{"formula": "Y4PO4Cl", "sg": "C2/m", "xc": "SevenNet-l3i5 (machine-learned potential)", "arithmetic mean of the Voigt and Reuss shear moduli [GPa]": 25.09, "Hill-averaged Young's modulus [GPa]": 68.08}
{"formula": "cubic Ag2NiSn", "sg": "F-43m", "case": "at the lattice parameters of Cu2NiSn", "xc": "DFT-LDA", "theoretical E_gap [eV]": 0.0}
{"formula": "rhombohedral Sn4As3", "sg": "R-3m", "xc": "DFT-LDA", "remark": "doubtful", "near-Fermi-level density of states (DOS, window half-width ≈ 0.2 eV) [states/eV per atom]": 0.354}
{"formula": "cubic ZnCd3O4", "sg": "P-43m", "case": "uniaxial [001] strain of +1.5%", "xc": "PBEsol+D3", "strain energy [meV per atom]": 0.112, "uniaxial normal stress (compression negative) [GPa]": 0.224}
{"formula": "orthorhombic GaAlN2", "sg": "Pmn21", "xc": "DFT (r2SCAN)", "CBM effective mass [m0]": 0.25}
{"formula": "CdPdO2", "sg": "P4/mmm", "xc": "DFT (PBEsol)", "ρ [g/cm3]": 8.514, "average nearest-neighbour interatomic distance [angstrom]": 2.137, "unit cell dimension a [angstrom]": 4.020, "unit cell dimension c [angstrom]": 3.027, "mean Cd-site bond distance (CN = 8) [angstrom]": 2.516}
{"formula": "orthorhombic TaNb2VO10", "sg": "Amm2", "xc": "DFT (PBE)", "remark": "doubtful", "directional harmonic mean hole mass ⟨1/m_h*⟩⁻¹ [m0]": 2.905}
{"formula": "T-YTaO4", "sg": "I41/a", "experimental value": "YTaO4 (C2/c): optical gap 5.0 eV (single crystal, absorption edge from Tauc plots of polarized transmittance)", "xc": "hybrid DFT (HSE06)", "theoretical E_g (direct) [eV]": 6.258}
{"formula": "trigonal In3GaAl2N6", "sg": "P3m1", "case": "uniaxial [11-20] strain of -0.8%", "xc": "DFT (PBE)", "unit cell dimension a [angstrom]": 3.362, "unit cell dimension c [angstrom]": 16.55, "ρ [g/cm3]": 5.691, "average nearest-neighbour interatomic distance [angstrom]": 1.994, "minimum first-shell coordination distance d_min of Ga [angstrom]": 1.948, "d_max from Ga to its first coordination shell [angstrom]": 2.033}
{"formula": "tetragonal ZrSe2", "sg": "P42/nmc", "experimental value": "ZrSe2 (P-3m1): smallest direct gap 1.61 eV", "xc": "GW (G₀W₀@LDA)", "theoretical E_g (direct) [eV]": 0.767}
{"formula": "trigonal CrFeSb2", "sg": "P-3m1", "xc": "DFT (r2SCAN)", "remark": "doubtful: it includes the strain energy of another functional's geometry", "E_f [eV atom⁻¹]": 0.1}
{"formula": "orthorhombic Pt4GeSi", "sg": "Pmmn", "xc": "MACE-MPA-0 (machine-learned potential)", "remark": "doubtful: it relaxed to a cell whose proportions differ from the given one's by over 8%", "E_f [eV atom⁻¹]": -0.4}